First-principles data

compound; symmetry; expt.; functional; volume per atom [Å^3/atom]
Sr₂Si₅N₈; Pmn2₁, #31; -; DFT-r2SCAN; 12.1
rutile-type RuO₂; -; volume 10.45 Å³/atom (diffraction); DFT-PBE; 10.6
HoAu₃; Pmmn, #59; volume 19.13 Å³/atom (diffraction); OFR2; 19.1
ZrSeS; P3m1, #156; -; OFR2; 24.1
YbAgGe; P-62m; volume 19.81 Å³/atom (diffraction); revTPSS; 20.0
Pd₂ZrIn; Fm3̄m, #225; -; MS2; 17.6
BiMg₂VO₆; Pnma, #62; -; revPBE; 14.2
SrGa₂O₄; P2₁/c, #14; volume 14.42 Å³/atom (diffraction); r2SCANh; 14.3
rock-salt AgCl; Fm3̄m, #225; volume 21.33 Å³/atom (diffraction); DFT-PBE; 22.1
Pd₂In₃; P3̄m1, #164; -; PBE0; 20.0
NaH; Fm3̄m, #225; volume 14.53 Å³/atom (diffraction); optB88-vdW; 13.8
CdCl2-type NiI₂; -; -; LAK; 32.5
α-CuInSe₂; -; volume 24.24 Å³/atom (diffraction); revPBE; 26.1
Ag₂Nb(S₂)(P₂S₆); Pnma, #62; volume 20.92 Å³/atom (diffraction); DFT-PBEsol; 20.7
corundum-type V₂O₃; R3̄c, #167; volume 9.88 Å³/atom (diffraction); revTPSS; 9.8
Rb₃Sb₂Br₉; P3̄m1, #164; volume 37.89 Å³/atom (diffraction); DFT-HSE06; 38.4
D023 HfAl₃; -; -; SCAN; 16.7
cubic TiBr₄; -; volume 35.67 Å³/atom (diffraction); rev-vdW-DF2; 34.5
hexagonal YMnO₃; P6₃cm, #185; volume 12.37 Å³/atom (180 K, diffraction); PBE0; 12.3
Ba₂B₆O₉(OH)₄; P2₁, #4; volume 9.86 Å³/atom (296 K, diffraction); MS2; 9.9
BaCuSeF; P4/nmm, #129; -; DFT-PBE; 20.9
Ni2MnGa; Fm-3m; -; optB88-vdW; 12.2
AlB2-type ScB₂; P6/mmm, #191; volume 10.08 Å³/atom (diffraction); RPBE; 10.2
Cs₂SnP₂Se₆; P2₁/c, #14; volume 32.97 Å³/atom (293 K, diffraction); r2SCANh; 34.6